α-NiMoO4, Re(Mo) (site 2 of 2), site fraction 1/4 by DD-PBE0 => theoretical maximum bandgap in the neighbourhood of the Fermi energy 2.196 eV, theoretical HOMO-LUMO gap 0.000 eV, net spin magnetisation per cell 7 μB, max. atomic spin moment m_s 1.666 μB [experimental value: undoped NiMoO4 (C2/m): band gap 2.0 eV]
tetragonal CuGa2AsTe2 (100) (space group I-4m2, No. 119), thickness t = 10.4 Å by r²SCAN+rVV10+SOC (remark: doubtful: it includes the strain energy of another functional's geometry) => surface formation energy 0.7 J/m²
tetragonal Zr4Ni4LiAg (space group P4/m, No. 83) by hybrid DFT (HSE06) (remark: doubtful: it includes the strain energy of another functional's geometry) => alloy formation enthalpy from the P4/mbm parent compounds Zr2Ni2Ag and Zr2Ni2Li -5.588 meV per atom
monoclinic Sn4AsSeS2 (space group P2/m, No. 10), Br(S) (site 1 of 2), site fraction 1/8 by hybrid DFT (HSE06) => energy of substitution -0.2 eV
tetragonal RbLiWO4 (100) (space group I-4, No. 82), thickness t = 5.8 Å by hybrid DFT (HSE06) => E_vac − E_VBM 7.3 eV
triclinic Fe3Al2Si3 (space group P-1, No. 2), Ge(Si) (6-fold site), site fraction 1/12 by OFR2 (remark: doubtful: it includes the strain energy of another functional's geometry) => energy of substitution 0.6 eV
trigonal CsCaSbCl6 (space group P312, No. 149), O(i) (q = 0), 27-atom simulation cell, with respect to the elemental phases by DFT (PBEsol) => defect formation enthalpy ΔH_f 0.4 eV
triclinic MgZn2CdSSeTe2 (space group P1, No. 1) by hybrid DFT (HSE06) => alloy formation enthalpy from the P-4 parent compounds Zn2Cd2SSeTe2 and Mg2Zn2SSeTe2 -0.527 meV per atom
monoclinic MgB7 (space group C2/m, No. 12), O(B) (site 1 of 5), site fraction 1/56 by DFT (LDA) (remark: doubtful) => net spin magnetisation per cell 0.001 μB, max. atomic spin moment m_s 0.000 μB
La5Ru3Al2 (space group I213), Ir substituting for Ru, 1 in 12 by hybrid DFT (HSE06) => energy of substitution -1.0 eV
orthorhombic Sn2CdTeS2 (space group Cmcm, No. 63) by HISS => atomic volume 27 Å³/atom
tetragonal Mg9In2Sn (space group P4/mmm, No. 123), V(Mg) (q = 0) (site 4 of 4), 24-atom host supercell by hybrid DFT (HSE06) => D(E) averaged from about 0.4 eV below to about 0.4 eV above E_F 0.359 states/eV per atom
V2IrC (space group P63/mmc) by DFT (PBEsol) => D(E) averaged from about 0.4 eV below to about 0.4 eV above E_F 0.600 states/eV per atom
tetragonal SrRuIrSi2 (space group I-4m2, No. 119), Mo(Ru), site fraction 1/5 by PET-OMAD-S (machine-learned potential) => energy of substitution 1.5 eV
NaFeSO4F (space group P-1), N substituting for O (site 4 of 4), 1 in 16 by HISS (remark: doubtful: the result may owe much to the strain of another method's geometry) => theoretical maximum bandgap in the neighbourhood of the Fermi energy 2.229 eV, theoretical HOMO-LUMO gap 2.229 eV
C14 HfFe2 (space group P63/mmc) by DFT (r2SCAN) => magnetization M 1.2 μ_B/atom [experimental value: HfFe2 (MgCu2 type, Fd-3m): saturation moment per atom 0.973 μB]
tetragonal Ga2S3 (space group I4_1md, No. 109), Al(Ga), site fraction 1/16 by hybrid DFT (HSE06) => energy of substitution -1.0 eV
zircon-type LaVO4, Pd(V), site fraction 1/6 by DFT (PBEsol) => energy of substitution 10.7 eV
hexagonal Zr5In3 (space group P6_3/mcm, No. 193), Zr(i) (q = 0), 32-atom simulation cell, Zr-rich chemical potentials by DFT (LDA) (remark: doubtful: it includes the strain energy of another functional's geometry) => defect formation enthalpy ΔH_f 0.3 eV
CsPbBr3 (space group Cmcm), (100) surface, 8.9 Å film by hybrid DFT (HSE06) => E_vac − E_VBM 6.1 eV [experimental value: CsPbBr3 (perovskite, Pnma): ionisation energy 5.5 eV (film, ultraviolet photoelectron spectroscopy)]
trigonal ordered Mg0.25Zn0.75S (space group P3m1, No. 156), P(S) (site 7 of 8), site fraction 1/24 by DFT (r2SCAN) => lattice parameter a 3.848 Å, cell length c 25.45 Å, average nearest-neighbor distance at the 4-coordinate dopant site 2.495 Å, ΔV/V (per-atom volumes) 0.455 %
tetragonal Pt2Sn (space group I4/mmm, No. 139), Pd(Pt), site fraction 1/16 by DFT (r2SCAN) => D(E) averaged from about 0.4 eV below to about 0.4 eV above E_F 0.337 states/eV per atom
Nb3MoNi2Cu2 (space group P4mm) by hybrid DFT (HSE06) => D(E) averaged from about 0.4 eV below to about 0.4 eV above E_F 0.649 states/eV per atom
tetragonal Sc3VRu4 (space group P4/mmm, No. 123), La(Sc) (14-fold site), site fraction 1/12 by mBEEF (remark: doubtful: it includes the strain energy of another functional's geometry) => energy of substitution 1.7 eV
cubic InNiGe (space group F-43m, No. 216), Ge(In) (q = 0), 24-atom simulation cell, with respect to the elemental phases by DFT (LDA) (remark: doubtful: it includes the strain energy of another functional's geometry) => defect formation enthalpy ΔH_f -0.1 eV
rhombohedral Bi7Sb (space group R3m, No. 160) by DFT (PBEsol) => atomic volume 34 Å³/atom
rhombohedral BaVF6 (space group R-3, No. 148) by DFT (r2SCAN) (remark: doubtful) => m_h* (harmonic average over directions) 8.422 m₀
FeCo4Ni3 (space group R3m), (11-20) surface, 4.9 Å film by MEAM (force field) => surface formation energy 2.1 J/m²
tetragonal MoWNi6Ga4 (space group I4/mmm, No. 139) by TM (remark: doubtful: it includes the strain energy of another functional's geometry) => alloy formation enthalpy from the P4/mmm parent compounds WNi3Ga2 and MoNi3Ga2 -1.490 meV per atom
tetragonal MgCdSSe (space group P4/mmm, No. 123) by DFT (r2SCAN) => atomic volume 21 Å³/atom
Ti3SiGe5 (space group C2) by r²SCAN-L (remark: doubtful: it includes the strain energy of another functional's geometry) => enthalpy of formation -0.3 eV atom⁻¹
MnCo2Sn (space group Fm-3m), Mg substituting for Sn, 1 in 8 by MS-B86bl => D(E) averaged from about 0.4 eV below to about 0.4 eV above E_F 0.606 states/eV per atom, electron spin polarization in an energy window around E_F 25.30 %, net spin magnetisation per cell 38.98 μB, max. atomic spin moment m_s 3.314 μB